Relaxed structures from a DFT study of Cu on Hf's site in HfZrO4 (Cmmm)

They can include metastable forms and reference structures, such as a clean host or a free molecule. Learned potentials proposed many of the starting structures, and made any amorphous part.

A periodic cell (CuHf11O48Zr12, net moment 1 μB), relaxed in DD-RSH-CAM with forces of up to 0.14 eV/Å left:
72
Lattice="6.855 -6.8707 0 -6.855 -6.8707 0 0 0 -9.7154" pbc="T T T"
O -1.327 -10.296 -9.694
O 1.328 -10.296 -9.693
O -4.826 -6.869 -9.706
O 4.827 -6.869 -9.707
O 0 -12.44 -8.214
O 0 -1.297 -8.159
Zr 0.002 -10.139 -8.102
O -3.426 -8.985 -8.095
O 3.428 -8.985 -8.095
O 0.001 -8.147 -8.104
Zr -3.475 -6.879 -8.121
Zr 3.479 -6.879 -8.122
O 0.001 -5.519 -8.094
O -3.436 -4.766 -8.095
O 3.438 -4.766 -8.095
Zr 0.002 -3.379 -8.114
O -1.322 -10.329 -6.5
O 1.324 -10.329 -6.5
O -4.782 -6.859 -6.486
O -2.104 -6.863 -6.486
O 2.106 -6.864 -6.487
O 4.783 -6.858 -6.486
Hf 0.001 -6.824 -6.464
Hf -3.42 -3.441 -6.48
O -1.323 -3.409 -6.474
O 1.325 -3.41 -6.475
Hf 3.423 -3.441 -6.48
Hf 0.001 -0.139 -6.425
O 0 -12.444 -4.866
Zr 0.001 -10.35 -4.861
O -3.414 -8.98 -4.864
O 3.416 -8.98 -4.863
O 0.001 -8.213 -4.875
Zr -3.397 -6.869 -4.856
Zr 3.399 -6.869 -4.856
O -3.422 -4.762 -4.859
O 3.424 -4.762 -4.859
O 0.001 -5.551 -4.838
Zr 0.001 -3.463 -4.845
O 0.001 -1.35 -4.83
Hf 0 -13.723 -3.163
Hf -3.427 -10.303 -3.237
O -1.32 -10.332 -3.234
O 1.322 -10.332 -3.234
Hf 3.427 -10.304 -3.237
O -4.763 -6.872 -3.25
O -2.108 -6.884 -3.231
Hf 0 -6.923 -3.225
O 2.109 -6.884 -3.232
O 4.765 -6.872 -3.249
O -1.33 -3.423 -3.235
O 1.331 -3.422 -3.235
O 0.002 -12.452 -1.553
Zr 0 -10.364 -1.599
O -3.433 -8.983 -1.618
O 3.433 -8.983 -1.618
O 0.001 -8.21 -1.595
Zr -3.495 -6.871 -1.601
Zr 3.493 -6.87 -1.601
O 0.001 -5.539 -1.643
O -3.447 -4.761 -1.622
O 3.448 -4.761 -1.622
Zr 0 -3.399 -1.612
O 0.002 -1.316 -1.564
Cu 0.001 -0.074 -0.064
O -2.121 -6.859 -0.004
O 2.123 -6.859 -0.004
Hf 0.001 -6.8 -0.029
O -1.331 -3.458 -0.005
O 1.333 -3.458 -0.003
Hf -3.42 -3.442 -0.001
Hf 3.422 -3.442 -0.001

A periodic cell (CuHf11O48Zr12, charge -1, net moment 2 μB), relaxed in DD-RSH-CAM:
72
Lattice="6.855 -6.8707 0 -6.855 -6.8707 0 0 0 -9.7154" pbc="T T T"
O 0.001 -1.306 -8.151
O 0.001 -12.437 -8.15
Zr 0.001 -10.361 -8.11
O -3.438 -8.984 -8.095
O 3.44 -8.984 -8.095
O 0.001 -8.206 -8.101
Zr -3.494 -6.872 -8.119
Zr 3.496 -6.872 -8.119
O 0.001 -5.538 -8.1
O -3.438 -4.76 -8.094
O 3.439 -4.76 -8.094
Zr 0.001 -3.382 -8.11
O -1.329 -10.324 -6.48
O 1.331 -10.323 -6.481
O -4.76 -6.872 -6.467
O -2.106 -6.872 -6.488
Hf 0.001 -6.872 -6.492
O 2.108 -6.872 -6.488
O 4.761 -6.872 -6.466
Hf -3.427 -3.436 -6.479
O -1.329 -3.42 -6.481
O 1.331 -3.42 -6.481
Hf 3.428 -3.437 -6.479
Hf 0.001 -0.001 -6.53
O 0.001 -12.414 -4.858
Zr 0.001 -10.327 -4.858
O -3.416 -8.983 -4.858
O 3.418 -8.983 -4.858
O 0.001 -8.202 -4.858
Zr -3.399 -6.872 -4.858
Zr 3.4 -6.872 -4.858
O 0.001 -5.543 -4.858
O -3.416 -4.762 -4.858
O 3.418 -4.762 -4.858
Zr 0.001 -3.417 -4.858
O 0.001 -1.33 -4.858
O -1.329 -10.324 -3.236
O 1.331 -10.324 -3.236
O -4.76 -6.872 -3.249
O -2.107 -6.872 -3.228
Hf 0.001 -6.872 -3.224
O 2.108 -6.872 -3.228
O 4.761 -6.872 -3.249
Hf -3.426 -3.437 -3.237
O -1.329 -3.421 -3.236
O 1.331 -3.421 -3.236
Hf 3.428 -3.437 -3.237
Hf 0.001 -0.002 -3.186
O 0.001 -12.438 -1.565
Zr 0.001 -10.362 -1.606
O -3.438 -8.984 -1.622
O 3.439 -8.984 -1.622
O 0.001 -8.206 -1.616
Zr -3.495 -6.872 -1.597
Zr 3.496 -6.872 -1.597
O 0.001 -5.538 -1.616
O -3.438 -4.76 -1.621
O 3.439 -4.76 -1.621
Zr 0.001 -3.383 -1.606
O 0.001 -1.307 -1.566
O -1.333 -10.292 0
O 1.335 -10.292 0
O -4.814 -6.872 0
O -2.126 -6.872 0
Hf 0.001 -6.872 0
O 2.128 -6.872 0
O 4.815 -6.872 0
O -1.334 -3.452 -0.001
O 1.335 -3.452 0
Hf -3.427 -3.437 0
Hf 3.428 -3.437 0
Cu 0.001 -0.001 0

A periodic cell (CuHf11O48Zr12, charge -2, net moment 1 μB), relaxed in DD-RSH-CAM with forces of up to 0.10 eV/Å left:
72
Lattice="6.855 -6.8707 0 -6.855 -6.8707 0 0 0 -9.7154" pbc="T T T"
O -1.331 -10.304 -9.712
O 1.344 -10.304 -9.711
Zr 0.006 -10.34 -8.089
O -3.432 -8.985 -8.101
O 3.445 -8.985 -8.101
O 0.006 -8.182 -8.094
Zr -3.479 -6.871 -8.123
Zr 3.493 -6.871 -8.122
O 0.007 -5.534 -8.102
O -3.438 -4.757 -8.091
O 3.451 -4.757 -8.091
Zr 0.006 -3.354 -8.113
O 0.007 -1.323 -8.097
O 0.006 -12.304 -7.918
Hf -3.418 -10.299 -6.477
O -1.338 -10.253 -6.454
O 1.351 -10.253 -6.454
Hf 3.431 -10.299 -6.477
Hf -6.848 -6.872 -6.523
O -4.741 -6.892 -6.469
O -2.095 -6.873 -6.479
Hf 0.007 -6.859 -6.49
O 2.108 -6.873 -6.478
O 4.754 -6.892 -6.469
O -1.328 -3.431 -6.484
O 1.342 -3.431 -6.484
O 0.007 -12.401 -4.863
Zr 0.007 -10.327 -4.854
O 0.006 -8.2 -4.856
Zr -3.396 -6.874 -4.859
Zr 3.409 -6.874 -4.859
O 0.006 -5.549 -4.863
O -3.431 -4.765 -4.87
O 3.444 -4.765 -4.87
Zr 0.007 -3.422 -4.863
O 0.007 -1.348 -4.855
O -3.431 -8.984 -4.848
O 3.444 -8.984 -4.848
O -1.338 -3.496 -3.264
O 1.352 -3.496 -3.264
O -1.329 -10.318 -3.234
O 1.342 -10.318 -3.234
O -4.741 -6.857 -3.249
O -2.095 -6.876 -3.239
Hf 0.006 -6.89 -3.228
O 2.108 -6.876 -3.24
O 4.754 -6.857 -3.248
Hf -3.418 -3.45 -3.24
Hf 3.431 -3.45 -3.24
Hf 0.006 -0.007 -3.195
O 0.007 -1.445 -1.8
O 0.007 -12.425 -1.622
Zr 0.007 -10.396 -1.605
O -3.438 -8.992 -1.627
O 3.451 -8.992 -1.627
O 0.007 -8.215 -1.616
Zr -3.479 -6.878 -1.596
Zr 3.492 -6.878 -1.595
O 0.007 -5.567 -1.623
O -3.432 -4.764 -1.616
O 3.445 -4.764 -1.617
Zr 0.007 -3.409 -1.629
Hf -3.421 -10.31 -0.002
Cu -6.845 -6.876 0
O -4.74 -6.875 -0.001
O -2.104 -6.875 -0.001
Hf 0.006 -6.875 -0.001
O 2.116 -6.875 -0.001
O 4.753 -6.875 -0.001
Hf -3.421 -3.439 -0.001
O -1.331 -3.445 -0.006
O 1.344 -3.445 -0.006

A periodic cell (CuHf11O48Zr12, charge +1, net moment 2 μB), relaxed in DD-RSH-CAM with forces of up to 0.20 eV/Å left:
72
Lattice="6.855 -6.8707 0 -6.855 -6.8707 0 0 0 -9.7154" pbc="T T T"
O -1.311 -10.312 -9.691
O 1.345 -10.294 -9.692
O -4.797 -6.877 -9.703
O 4.934 -6.881 -9.714
O 0.038 -12.448 -8.223
O 0.026 -1.299 -8.17
Zr 0.018 -10.136 -8.102
O -3.415 -8.995 -8.09
O 3.459 -8.96 -8.117
O 0.009 -8.147 -8.098
Zr -3.469 -6.885 -8.11
O 0.006 -5.529 -8.089
O -3.427 -4.768 -8.09
O 3.468 -4.803 -8.115
Zr 0.017 -3.385 -8.111
Zr 3.305 -6.88 -8.029
Hf -3.409 -10.323 -6.477
O -1.305 -10.342 -6.506
O 1.341 -10.323 -6.501
O -4.794 -6.865 -6.49
O -2.125 -6.872 -6.478
O 2.085 -6.872 -6.453
O 4.759 -6.87 -6.512
Hf -0.059 -6.83 -6.458
Hf -3.403 -3.445 -6.477
O -1.31 -3.412 -6.476
O 1.346 -3.431 -6.473
Hf -0.008 -0.152 -6.424
O -0.012 -12.462 -4.865
Zr 0.015 -10.364 -4.86
O -3.407 -8.994 -4.864
O 3.436 -8.977 -4.864
O -0.023 -8.219 -4.877
Zr -3.445 -6.877 -4.854
Zr 3.48 -6.877 -4.856
O -3.412 -4.764 -4.859
O 3.441 -4.781 -4.859
O -0.022 -5.561 -4.838
Zr 0.017 -3.472 -4.844
O -0.009 -1.356 -4.826
O 2.085 -6.892 -3.268
Hf -3.401 -10.317 -3.239
O -1.303 -10.347 -3.228
O 1.339 -10.327 -3.234
O -4.777 -6.88 -3.247
O -2.129 -6.89 -3.236
Hf -0.059 -6.937 -3.234
O 4.742 -6.883 -3.221
Hf 6.843 -6.858 -3.15
Hf -3.413 -3.438 -3.241
O -1.317 -3.425 -3.231
O 1.353 -3.446 -3.236
Zr 3.317 -6.884 -1.698
Zr 0.019 -10.368 -1.596
O -3.422 -8.997 -1.621
O 3.457 -8.964 -1.597
O 0.006 -8.209 -1.597
Zr -3.494 -6.88 -1.613
O 0.009 -5.553 -1.646
O -3.434 -4.765 -1.628
O 3.47 -4.801 -1.6
Zr 0.018 -3.409 -1.613
O 0.037 -1.325 -1.555
O 0.03 -12.464 -1.538
Cu -6.716 -6.958 -0.066
Hf -3.417 -10.311 0
O -2.124 -6.864 -0.005
O 2.119 -6.866 -0.004
Hf -0.032 -6.806 -0.023
Hf -3.41 -3.463 0
O -1.316 -3.464 -0.005
O 1.35 -3.474 -0.002

A periodic cell (CuHf11O48Zr12, charge +3, net moment 2 μB), relaxed in HSE06 with forces of up to 0.31 eV/Å left:
72
Lattice="6.855 -6.8707 0 -6.855 -6.8707 0 0 0 -9.7154" pbc="T T T"
O -1.355 -10.386 -9.676
O -2.183 -6.835 -9.688
O -4.956 -5.696 -8.724
O -0.006 -1.242 -8.259
O -3.841 -4.922 -8.213
O 0.702 -12.328 -8.083
Zr -0.011 -10.138 -8.105
O -3.443 -9.036 -8.127
O 3.438 -9.034 -8.107
O -0.08 -8.139 -8.098
Zr 3.438 -6.896 -8.107
O -0.006 -5.526 -8.106
O 3.379 -4.815 -8.103
Zr -0.027 -3.387 -8.138
Zr -3.21 -7.083 -7.947
O -1.349 -10.42 -6.538
O 1.308 -10.192 -6.468
O -4.701 -7.032 -6.485
O 2.152 -6.916 -6.477
Hf 0.098 -6.808 -6.455
O 4.83 -6.845 -6.536
O -1.392 -3.46 -6.522
Hf 3.386 -3.514 -6.47
O 1.295 -3.397 -6.503
Hf 0.058 -0.147 -6.471
Hf 3.363 -10.195 -6.391
O -2.046 -6.841 -6.418
O 0.067 -12.46 -4.919
Zr -0.046 -10.341 -4.868
O -3.397 -8.994 -4.885
O -0.008 -8.22 -4.892
Zr -3.503 -6.887 -4.859
Zr 3.526 -6.842 -4.87
O -3.488 -4.78 -4.909
Zr -0.049 -3.471 -4.868
O 0.017 -1.345 -4.862
O 3.438 -8.975 -4.84
O 0.051 -5.554 -4.841
O 3.395 -4.772 -4.843
Hf 0.092 -6.969 -3.263
O -2.044 -6.872 -3.309
O 2.14 -6.901 -3.283
Hf -3.474 -3.514 -3.255
O -1.379 -3.486 -3.257
Hf 0.038 -13.691 -3.216
O 1.288 -10.376 -3.233
Hf -3.465 -10.26 -3.244
O -1.365 -10.348 -3.236
O -4.71 -6.884 -3.19
O 4.805 -6.855 -3.248
O 1.298 -3.41 -3.245
Zr -3.194 -6.877 -1.763
O 3.417 -8.979 -1.696
Zr 3.432 -6.847 -1.674
O -0.033 -5.583 -1.657
O 3.404 -4.771 -1.659
Zr -0.047 -10.377 -1.599
O -3.459 -8.941 -1.571
O -0.077 -8.223 -1.609
O -3.485 -4.8 -1.595
Zr -0.034 -3.499 -1.645
O 0.017 -1.364 -1.632
O 0.009 -12.521 -1.52
Cu 6.562 -7.08 -0.189
Hf 3.389 -10.18 -0.109
O 1.305 -10.178 -0.023
O 2.1 -6.9 -0.027
O 4.741 -6.89 -0.023
Hf 0.038 -6.826 -0.022
O -1.394 -3.485 -0.01
O 1.303 -3.485 -0.028
Hf 3.392 -3.526 -0.024

A periodic cell (CuHf11O48Zr12, charge +2, net moment 3 μB), relaxed in HSE06 with forces of up to 0.24 eV/Å left:
72
Lattice="6.855 -6.8707 0 -6.855 -6.8707 0 0 0 -9.7154" pbc="T T T"
O -1.334 -10.348 -9.666
O 1.321 -10.278 -9.71
O -2.163 -6.853 -9.712
O -5.35 -6.329 -9.107
O 0.545 -12.597 -8.504
O -0.097 -1.295 -8.168
Zr 0.015 -10.068 -8.11
O 3.401 -8.969 -8.093
O -3.455 -8.924 -8.127
O -0.036 -8.125 -8.102
Zr 3.434 -6.863 -8.108
O -0.042 -5.526 -8.087
O -3.393 -4.77 -8.094
O 3.4 -4.754 -8.094
Zr -0.022 -3.384 -8.119
Zr -3.23 -6.842 -7.962
O -1.326 -10.374 -6.541
O 1.315 -10.351 -6.52
Hf 3.423 -10.293 -6.475
O -4.762 -6.899 -6.504
O 2.125 -6.867 -6.477
O 4.818 -6.825 -6.508
O -1.339 -3.41 -6.463
O 1.313 -3.386 -6.488
Hf 3.407 -3.427 -6.487
O -2.063 -6.858 -6.404
Hf 0.079 -6.812 -6.444
Hf 0.005 -0.236 -6.374
O 0.039 -12.49 -4.899
Zr -0.014 -10.378 -4.878
O -3.424 -8.961 -4.869
O 3.417 -8.972 -4.855
O 0.03 -8.244 -4.904
Zr -3.535 -6.863 -4.861
Zr 3.483 -6.858 -4.866
O -3.457 -4.772 -4.864
O 3.413 -4.751 -4.868
O 0.043 -5.574 -4.828
Zr -0.016 -3.514 -4.842
O 0.017 -1.378 -4.802
O -1.34 -10.329 -3.25
Hf 0.09 -6.991 -3.254
O -2.044 -6.884 -3.328
O 2.126 -6.891 -3.261
Hf 0.014 -13.71 -3.152
O 1.301 -10.359 -3.232
Hf 3.403 -10.306 -3.24
O -4.728 -6.867 -3.181
O 4.785 -6.863 -3.247
O -1.357 -3.468 -3.244
O 1.327 -3.43 -3.239
Hf 3.412 -3.425 -3.248
Zr -3.19 -6.865 -1.78
O -0.035 -5.575 -1.674
O -0.062 -12.467 -1.559
Zr -0.031 -10.368 -1.601
O 3.418 -8.981 -1.63
O -3.451 -8.928 -1.593
O -0.055 -8.214 -1.589
Zr 3.442 -6.861 -1.638
O -3.476 -4.807 -1.592
O 3.426 -4.749 -1.633
Zr -0.009 -3.448 -1.632
O 0.004 -1.362 -1.622
Cu 6.566 -7.046 -0.152
Hf 3.43 -10.286 -0.002
O 4.718 -6.871 -0.008
Hf 0.027 -6.774 -0.034
O 2.082 -6.848 -0.012
O -1.347 -3.462 -0.022
O 1.319 -3.467 -0.005
Hf 3.408 -3.445 0

A periodic cell (CuHf11O48Zr12, charge +1, net moment 4 μB), relaxed in HSE06:
72
Lattice="6.855 -6.8707 0 -6.855 -6.8707 0 0 0 -9.7154" pbc="T T T"
O -1.313 -10.316 -9.691
O 1.353 -10.297 -9.694
O -4.808 -6.877 -9.705
O 4.92 -6.878 -9.714
O 0.04 -12.446 -8.205
Zr 0.021 -10.15 -8.102
O -3.415 -8.993 -8.089
O 3.466 -8.962 -8.12
O 0.01 -8.15 -8.101
Zr -3.475 -6.886 -8.11
O 0.006 -5.531 -8.088
O -3.421 -4.773 -8.09
O 3.471 -4.802 -8.117
Zr 0.019 -3.391 -8.111
O 0.019 -1.313 -8.145
Zr 3.31 -6.881 -8.031
O -1.308 -10.35 -6.505
O 1.35 -10.331 -6.501
O -4.798 -6.858 -6.485
O -2.121 -6.874 -6.484
O 2.078 -6.873 -6.455
O 4.765 -6.864 -6.508
Hf -0.056 -6.831 -6.456
Hf 3.446 -3.453 -6.476
Hf -3.399 -3.446 -6.479
O -1.311 -3.414 -6.476
O 1.352 -3.435 -6.474
Hf -0.011 -0.144 -6.423
O -0.015 -12.454 -4.864
Zr 0.02 -10.362 -4.861
O -3.402 -8.991 -4.865
O 3.435 -8.977 -4.866
O -0.022 -8.225 -4.879
Zr -3.442 -6.877 -4.856
Zr 3.477 -6.878 -4.861
O -3.407 -4.766 -4.859
O 3.442 -4.781 -4.857
O -0.023 -5.559 -4.836
Zr 0.022 -3.474 -4.843
O -0.01 -1.358 -4.824
O -4.781 -6.88 -3.253
O 2.08 -6.892 -3.27
Hf -3.4 -10.314 -3.239
O -1.307 -10.341 -3.231
O 1.348 -10.323 -3.236
O -2.125 -6.892 -3.233
Hf -0.057 -6.944 -3.236
O 4.745 -6.884 -3.224
Hf 6.84 -6.857 -3.154
Hf -3.407 -3.438 -3.24
O -1.318 -3.422 -3.229
O 1.359 -3.446 -3.234
Zr 3.315 -6.884 -1.693
O 0.01 -5.552 -1.651
O 0.023 -12.443 -1.561
Zr 0.022 -10.358 -1.598
O -3.42 -8.992 -1.622
O 3.461 -8.965 -1.596
O 0.006 -8.211 -1.594
Zr -3.497 -6.88 -1.616
O -3.433 -4.77 -1.631
O 3.477 -4.8 -1.601
Zr 0.021 -3.414 -1.612
O 0.033 -1.328 -1.567
Hf -3.416 -10.308 -0.002
Cu -6.754 -6.933 -0.044
O -2.125 -6.865 -0.006
O 2.109 -6.866 -0.002
Hf -0.041 -6.8 -0.025
Hf -3.404 -3.469 -0.002
O -1.318 -3.471 -0.005
O 1.357 -3.477 -0.001

A periodic cell (CuHf11O48Zr12, net moment 3 μB), relaxed in HSE06:
72
Lattice="6.855 -6.8707 0 -6.855 -6.8707 0 0 0 -9.7154" pbc="T T T"
O -1.332 -10.303 -9.696
O 1.333 -10.301 -9.696
O -4.818 -6.866 -9.705
O 4.82 -6.866 -9.706
O 0.001 -12.446 -8.213
Zr 0.001 -10.151 -8.106
O -3.425 -8.982 -8.094
O 3.426 -8.983 -8.094
O 0.001 -8.154 -8.104
Zr -3.472 -6.877 -8.118
Zr 3.475 -6.878 -8.118
O 0.001 -5.517 -8.094
O -3.429 -4.767 -8.095
O 3.431 -4.768 -8.095
Zr 0.001 -3.379 -8.109
O 0.001 -1.31 -8.134
O -1.325 -10.338 -6.502
O 1.326 -10.339 -6.503
O -4.784 -6.85 -6.484
O -2.098 -6.864 -6.486
O 2.1 -6.864 -6.487
O 4.786 -6.85 -6.484
Hf 0.001 -6.824 -6.471
Hf -3.422 -3.443 -6.481
O -1.33 -3.415 -6.473
O 1.332 -3.416 -6.473
Hf 3.423 -3.444 -6.481
Hf 0.001 -0.133 -6.421
O 0.001 -12.439 -4.865
Zr 0.001 -10.352 -4.86
O -3.413 -8.976 -4.867
O 3.415 -8.976 -4.867
O 0.001 -8.216 -4.88
Zr -3.397 -6.869 -4.855
Zr 3.399 -6.869 -4.855
O -3.42 -4.764 -4.857
O 3.421 -4.764 -4.856
O 0.001 -5.552 -4.838
Zr 0.001 -3.465 -4.846
O 0.001 -1.354 -4.828
O -4.767 -6.874 -3.252
O 4.769 -6.874 -3.251
Hf 0.001 -13.72 -3.166
Hf -3.425 -10.299 -3.237
O -1.327 -10.325 -3.236
O 1.328 -10.326 -3.236
Hf 3.426 -10.299 -3.237
O -2.101 -6.883 -3.231
Hf 0.001 -6.935 -3.224
O 2.103 -6.883 -3.231
O -1.335 -3.423 -3.236
O 1.336 -3.423 -3.236
O 0.002 -12.433 -1.575
Zr 0 -10.358 -1.6
O -3.431 -8.979 -1.616
O 3.432 -8.979 -1.616
O 0 -8.209 -1.591
Zr -3.491 -6.871 -1.605
Zr 3.491 -6.87 -1.605
O 0.001 -5.538 -1.646
O -3.442 -4.763 -1.625
O 3.443 -4.762 -1.625
Zr 0.001 -3.399 -1.613
O 0.001 -1.321 -1.576
O -2.115 -6.858 -0.005
O 2.117 -6.857 -0.005
Hf 0.001 -6.797 -0.024
O -1.334 -3.459 -0.003
O 1.336 -3.459 -0.003
Hf -3.42 -3.443 -0.001
Hf 3.422 -3.443 -0.001
Cu 0.001 -0.057 -0.045

A periodic cell (CuHf11O48Zr12, charge +3), relaxed in DD-RSH-CAM with forces of up to 0.20 eV/Å left:
72
Lattice="6.855 -6.8707 0 -6.855 -6.8707 0 0 0 -9.7154" pbc="T T T"
O -1.325 -10.329 -9.706
O -2.185 -6.87 -9.703
Hf 0.001 -6.823 -9.7
O -5.359 -6.043 -8.946
O 0.552 -12.46 -8.181
O -0.07 -1.326 -8.184
Zr 0.01 -10.125 -8.121
O 3.408 -8.977 -8.101
O -3.456 -8.936 -8.129
O -0.032 -8.15 -8.096
Zr 3.421 -6.866 -8.111
O -0.039 -5.54 -8.099
O -3.366 -4.765 -8.086
O 3.394 -4.75 -8.096
Zr -0.018 -3.403 -8.131
Zr -3.284 -6.859 -7.954
O -1.317 -10.355 -6.539
O 1.317 -10.303 -6.511
Hf 3.428 -10.291 -6.476
O -4.745 -6.945 -6.462
Hf 0.071 -6.826 -6.462
O 4.813 -6.848 -6.521
O -1.324 -3.407 -6.474
O 1.31 -3.402 -6.493
Hf 3.41 -3.431 -6.487
Hf 0.014 -0.214 -6.505
O -2.08 -6.865 -6.418
O 2.122 -6.867 -6.449
O 0.033 -12.467 -4.958
Zr -0.011 -10.341 -4.894
O 0.017 -8.232 -4.897
Zr -3.505 -6.871 -4.865
Zr 3.493 -6.864 -4.871
O -3.454 -4.776 -4.861
O 3.438 -4.761 -4.869
Zr -0.012 -3.502 -4.864
O 0.024 -1.349 -4.851
O -3.426 -8.973 -4.85
O 3.447 -8.972 -4.843
O 0.022 -5.569 -4.846
Hf 0.015 -13.693 -3.389
Hf 0.098 -6.952 -3.298
O -2.047 -6.89 -3.312
O 2.129 -6.888 -3.28
O -1.321 -10.367 -3.234
O 1.295 -10.373 -3.226
Hf 3.411 -10.312 -3.242
O -4.762 -6.851 -3.154
O 4.833 -6.857 -3.192
O -1.336 -3.463 -3.236
O 1.323 -3.472 -3.246
Hf 3.418 -3.446 -3.249
Zr -3.184 -6.871 -1.765
O -0.046 -5.63 -1.66
O 0.084 -1.41 -1.717
Zr -0.016 -10.19 -1.615
O 3.412 -8.987 -1.634
O -3.458 -8.931 -1.606
O -0.059 -8.191 -1.619
Zr 3.403 -6.87 -1.607
O -3.455 -4.813 -1.601
O 3.41 -4.758 -1.63
Zr 0.002 -3.627 -1.649
O -0.082 -12.531 -1.476
O -1.328 -3.44 -0.059
O 1.316 -10.252 -0.023
Hf 3.429 -10.299 -0.006
Cu 6.523 -7.114 -0.044
O 2.042 -6.865 -0.008
O 4.65 -6.855 -0.013
O 1.312 -3.468 -0.034
Hf 3.414 -3.448 -0.005

A periodic cell (CuHf11O48Zr12, charge +2, net moment 1 μB), relaxed in DD-RSH-CAM with forces of up to 0.34 eV/Å left:
72
Lattice="6.855 -6.8707 0 -6.855 -6.8707 0 0 0 -9.7154" pbc="T T T"
O -1.328 -10.333 -9.67
O 1.32 -10.28 -9.712
O -2.175 -6.854 -9.71
O -5.351 -6.316 -9.071
O 0.513 -12.635 -8.45
O -0.112 -1.3 -8.198
Zr 0.016 -10.07 -8.113
O 3.404 -8.973 -8.098
O -3.45 -8.929 -8.126
O -0.027 -8.126 -8.102
Zr 3.43 -6.868 -8.108
O -0.033 -5.531 -8.093
O -3.395 -4.766 -8.091
O 3.409 -4.755 -8.099
Zr -0.022 -3.386 -8.123
Zr -3.254 -6.845 -7.968
O -1.318 -10.359 -6.538
O 1.316 -10.333 -6.516
Hf 3.426 -10.292 -6.475
O -4.75 -6.912 -6.485
O 2.129 -6.862 -6.479
O 4.812 -6.838 -6.514
O -1.332 -3.412 -6.467
O 1.312 -3.39 -6.492
Hf 3.41 -3.429 -6.489
O -2.072 -6.85 -6.417
Hf 0.075 -6.807 -6.445
Hf 0.012 -0.216 -6.403
O 0.031 -12.485 -4.896
Zr -0.012 -10.371 -4.877
O -3.423 -8.969 -4.866
O 3.42 -8.974 -4.856
O 0.033 -8.231 -4.899
Zr -3.521 -6.868 -4.861
Zr 3.489 -6.861 -4.87
O -3.455 -4.77 -4.864
O 3.419 -4.752 -4.87
O 0.044 -5.568 -4.831
Zr -0.012 -3.499 -4.846
O 0.017 -1.367 -4.822
Hf 0.09 -6.98 -3.254
O -2.047 -6.885 -3.315
O 2.131 -6.888 -3.265
Hf 0.013 -13.71 -3.166
O 1.299 -10.361 -3.23
O -1.332 -10.337 -3.248
Hf 3.406 -10.304 -3.241
O -4.724 -6.871 -3.187
O 4.779 -6.869 -3.246
O -1.346 -3.455 -3.245
O 1.322 -3.423 -3.235
Hf 3.416 -3.431 -3.248
Zr -3.195 -6.868 -1.775
O -0.029 -5.57 -1.666
Zr -0.029 -10.38 -1.599
O 3.418 -8.984 -1.629
O -3.443 -8.934 -1.601
O -0.044 -8.212 -1.594
Zr 3.436 -6.864 -1.641
O -3.465 -4.805 -1.601
O 3.428 -4.751 -1.63
Zr -0.011 -3.447 -1.628
O -0.026 -1.337 -1.58
O -0.08 -12.494 -1.541
Cu 6.54 -7.045 -0.153
Hf 3.431 -10.295 -0.005
O 2.087 -6.851 -0.013
O 4.727 -6.882 -0.015
Hf 0.028 -6.783 -0.035
O -1.343 -3.466 -0.024
O 1.318 -3.462 -0.01
Hf 3.413 -3.441 -0.003

A periodic cell (CuHf11O48Zr12, charge +2, net moment 3 μB), relaxed in DD-RSH-CAM with forces of up to 0.19 eV/Å left:
72
Lattice="6.855 -6.8707 0 -6.855 -6.8707 0 0 0 -9.7154" pbc="T T T"
O -1.324 -10.338 -9.667
O 1.32 -10.277 -9.712
O -2.172 -6.849 -9.71
O -5.391 -6.356 -9.112
O 0.504 -12.616 -8.531
O -0.116 -1.3 -8.181
Zr 0.021 -10.06 -8.11
O 3.402 -8.972 -8.098
O -3.446 -8.924 -8.126
O -0.028 -8.12 -8.103
Zr 3.437 -6.864 -8.11
O -0.038 -5.53 -8.089
O -3.394 -4.766 -8.086
O 3.408 -4.75 -8.097
Zr -0.02 -3.383 -8.119
Zr -3.235 -6.836 -7.964
O -1.316 -10.358 -6.538
O 1.315 -10.332 -6.516
Hf 3.428 -10.289 -6.473
O -4.758 -6.9 -6.506
O 2.13 -6.863 -6.478
O 4.813 -6.841 -6.506
O -1.332 -3.408 -6.462
O 1.313 -3.387 -6.489
Hf 3.412 -3.421 -6.49
O -2.068 -6.852 -6.414
Hf 0.081 -6.81 -6.444
Hf 0.005 -0.24 -6.378
O 0.034 -12.495 -4.896
Zr -0.01 -10.378 -4.876
O -3.427 -8.964 -4.865
O 3.422 -8.972 -4.853
O 0.035 -8.236 -4.9
Zr -3.534 -6.865 -4.869
Zr 3.484 -6.858 -4.864
O -3.457 -4.771 -4.866
O 3.417 -4.749 -4.872
O 0.048 -5.574 -4.832
Zr -0.012 -3.514 -4.843
O 0.014 -1.378 -4.806
Hf 0.089 -6.986 -3.252
O -2.05 -6.882 -3.328
O 2.129 -6.889 -3.261
O 1.301 -10.363 -3.231
O -1.333 -10.339 -3.248
Hf 3.407 -10.305 -3.242
O -4.72 -6.871 -3.185
O 4.779 -6.86 -3.242
O -1.346 -3.467 -3.245
O 1.323 -3.429 -3.235
Hf 3.416 -3.431 -3.248
Hf 0.013 -13.71 -3.15
Zr -3.186 -6.867 -1.78
O -0.031 -5.572 -1.67
Zr -0.029 -10.383 -1.601
O 3.422 -8.986 -1.629
O -3.439 -8.93 -1.601
O -0.048 -8.21 -1.592
Zr 3.438 -6.862 -1.636
O -3.467 -4.806 -1.598
O 3.428 -4.747 -1.628
Zr -0.011 -3.439 -1.628
O -0.033 -1.348 -1.591
O -0.067 -12.489 -1.54
Cu 6.55 -7.046 -0.135
Hf 3.433 -10.293 -0.004
O 4.719 -6.882 -0.014
Hf 0.033 -6.775 -0.038
O 2.087 -6.847 -0.01
O -1.343 -3.466 -0.019
O 1.319 -3.457 -0.006
Hf 3.414 -3.436 -0.002
